Simulation summary

Compound & Symmetry & System & measured & Theory & Remark & Bulk modulus [GPa] \\
\hline
GeHfMg$_{4}$O$_{8}$ & P3m1 & - & - & MACE-MPA-0 (machine-learned potential) & - & 100 \\
rocksalt lead selenide & Fm-3m & - & bulk modulus = 54.1 GPa (298 K) & r2SCAN & - & 54 \\
PtS$_{2}$Se$_{2}$Sn & Pm & - & - & SevenNet-l3i5+D3(BJ) (machine-learned potential) & - & 44 \\
fluorite-type Al2Cu & Fm-3m & - & Al2Cu (I4/mcm): bulk modulus = 117 GPa (powder, equation of state fit) & PET-OMat-S (machine-learned potential) & - & 95 \\
Ga2Al2SbPAs2 & Ama2 & - & - & GFN1-xTB (tight binding) & - & 64 \\
Si$_{8}$TiW$_{3}$ & Immm & - & - & PET-OMat-S (machine-learned potential) & - & 195 \\
willemite-II Si3N4 & I-43d & - & Si3N4 (P63/m): bulk modulus = 270 GPa (equation of state) & MACE-MPA-0 (machine-learned potential) & - & 259 \\
Al$_{2}$TaTi & P4/mmm & - & - & PET-OMat-S (machine-learned potential) & - & 129 \\
BIr$_{3}$Li$_{3}$Zr$_{2}$ & R3m & - & - & PET-OMAD-S (machine-learned potential) & - & 143 \\
AlAuY & F-43m & - & - & MACE-MPA-0 (machine-learned potential) & - & 64 \\
L12 Fe$_{3}$Pt & Pm-3m & - & - & vdW-DF-cx & - & 174 \\
MoN$_{6}$W$_{5}$ & Pmm2 & - & - & PET-OMAD-S (machine-learned potential) & - & 354 \\
CoGeW & P-62m & - & - & SevenNet-0 (machine-learned potential) & - & 242 \\
N$_{2}$SrTi & P4/nmm & - & - & MACE-MPA-0 (machine-learned potential) & - & 114 \\
BaSrF2I2 & R-3m & - & - & PET-MAD-S 1.6 (machine-learned potential) & - & 16 \\
fcc gold & - & - & bulk modulus = 169 GPa (polycrystal, hard-drawn) & RPBE & - & 151 \\
NaCl-type copper(I) chloride & - & - & CuCl (sphalerite, F-43m): bulk modulus = 39.3 GPa & GFN1-xTB (tight binding) & - & 85 \\
Ba$_{2}$Cl$_{5}$Hf$_{2}$Si & Immm & - & - & PET-OMAD-S (machine-learned potential) & - & 39 \\
Pd3Ni5Si8 & Cm & - & - & PET-OMat-S (machine-learned potential) & - & 154 \\
monoclinic InSe & C2/m & - & bulk modulus = 44 GPa (equation-of-state fit) & LDA & - & 46 \\
LiS$_{4}$SbZn & I-4 & at 0.5 gigapascals & - & PBE & - & 25 \\
S$_{2}$SnZn & Cm & - & - & MACE-MPA-0+D3(BJ) (machine-learned potential) & doubtful: it relaxed to a cell whose proportions differ from the given one's by over 8% & 45 \\
Na$_{2}$Rb$_{2}$S$_{3}$Se$_{3}$ & Cm & - & - & PET-MAD-S 1.6 (machine-learned potential) & - & 19 \\
Ti2V2Si3Ge & Pm & - & - & PET-MAD-S 1.6 (machine-learned potential) & - & 150 \\